| Formula | Space group | System | experimental value | Theory | Remark | Result |
|---|---|---|---|---|---|---|
| Ca3WO6 | P21/c | +1.2% uniaxial strain along [100] | - | PBEsol | doubtful | hole mass (harmonic mean over directions) 3.773 m_e |
| monoclinic Lu6O3N2 | #12 | +1.5% biaxial strain in the (100) plane | - | PBEsol | - | volume 14.2 Å³/atom |
| trigonal CoNi2InSb | #156 | on the lattice of PdNi2InSb | - | PBEsol | - | density of states within about 0.2 eV of the Fermi level 0.841 states/eV per atom; shear modulus (Hill average) 44.56 GPa; Young's modulus (Hill average) 116.8 GPa; elastic constant C11 180.1 GPa; elastic constant C12 108.3 GPa; elastic constant C13 46.95 GPa |
| tetragonal EuPtGe3 | #107 | +0.75% shear strain between [100] and [001] | unstrained EuPtGe3 (BaNiSn3-type tetragonal, I4mm): saturation moment per atom 1.3 μB (single crystal, in a saturating field, 1.85 K, magnetisation) | PBEsol | - | net moment 1.36 μB/atom |
| rhombohedral GeSi3C3 | #160 | - | - | r2SCAN | - | energy of formation 0.51 eV/atom |
| monoclinic Ga4TiO8 | #12 | at 2 GPa | - | PBEsol | - | hole mass (harmonic mean over directions) 3.074 m_e |
| Sr2CuWO6 | I4/m | - | - | PBEsol | - | density of states within about 0.2 eV of the Fermi level 0.303 states/eV per atom |
| triclinic C11H20N2O3 | #1 | at 4 GPa | - | rMS-RPBEl | doubtful | hole mass (harmonic mean over directions) 3.755 m_e |
| YTaO4 | I41/a | at 20 GPa | YTaO4 (P2/c) at ambient pressure: volume 12.21 Å³/atom (diffraction) | r2SCAN | - | volume 11.0 Å³/atom |
| orthorhombic K2SnHfSe4 | #74 | - | - | PET-OMat-S (machine-learned potential) | - | transverse speed of sound in a polycrystal 2.166 km/s; elastic Debye temperature 233.5 K |
| rhombohedral lutetium scandate | #161 | - | - | PBEsol | - | energy of formation -3.59 eV/atom |
| trigonal Ta2Sn3S6Se4 | #156 | at 1.5 GPa | - | SCAN | - | density of states within about 0.4 eV of the Fermi level 0.256 states/eV per atom |
| orthorhombic Co3Cu3Sn2 | #47 | +2% uniaxial strain along [010] | - | PBEsol | - | longest distance from Sn to its first shell of neighbours 2.692 Å; mean transverse strain -0.681 % |
| tetragonal V8Cr | #139 | - | - | PBEsol | without LO-TO splitting | top optical phonon 266 cm-1 |
| orthorhombic B2NP | #31 | - | - | r2SCAN | - | energy of formation -0.39 eV/atom |
| tetragonal TaIr3Ga2 | #123 | at 5 GPa | - | SevenNet-l3i5 (machine-learned potential) | - | shear modulus (Hill average) 33.80 GPa; Young's modulus (Hill average) 96.76 GPa; elastic constant C11 324.6 GPa; elastic constant C12 185.0 GPa; elastic constant C13 196.3 GPa; elastic constant C33 309.9 GPa |
| La2Ni2O7 | Fd-3m | - | - | PBEsol | - | longitudinal speed of sound in a polycrystal 6.487 km/s; transverse speed of sound in a polycrystal 3.300 km/s; elastic Debye temperature 481.8 K |
| MgSiB4 | Cmmm | - | - | optB88-vdW | - | density of states within about 0.4 eV of the Fermi level 0.151 states/eV per atom |
| triclinic C10H6N2O2 | #2 | - | - | r²SCANh | - | theoretical band gap 2.62 eV |
| Ag5FBr4 | I4/mmm | - | - | WC | without LO-TO splitting | top optical phonon 270 cm-1 |
| orthorhombic WRu3 | #44 | - | - | PBEsol | - | density of states within about 0.2 eV of the Fermi level 0.802 states/eV per atom; mean Fermi velocity 4.886 10⁵ m/s |
| tetragonal Y4AuZn | #123 | - | - | PBEsol | - | volume 25.4 Å³/atom |
| AlGaTeSSe | Pc | +3.38% shear strain between [100] and [010] | - | GLLB-SC | - | mean electron mass 0.90 m_e |
| KGeO | I4/mmm | - | - | r2SCAN | - | energy of formation -0.98 eV/atom |